DFT results

Crystal; Space group; Case; Theory; Result; measured
Mg3Hf2; R-3m; -; TM; V/N 22.1 A^3/atom; -
CsNa2Bi; Pmmn, No. 59; -1.5% strain along [010], no Poisson relaxation; MACE-MPA-0 (machine-learned potential); "strain energy Es 0.529 meV per atom; uniaxial stress (+ tensile, − compressive) -0.279 GPa"; -
CsK2ScP2O8; P-3m1; -2.4% uniaxial strain along [11-20]; HSE06; V/N 14.8 A^3/atom; unstrained CsK2ScP2O8 (P-3m1): volume = 14.72 Å³/atom (293 K, diffraction)
Zr3NiO; Cmcm, No. 63; -; LDA; density of states within about 0.4 eV of the Fermi energy 0.711 states/eV per atom; -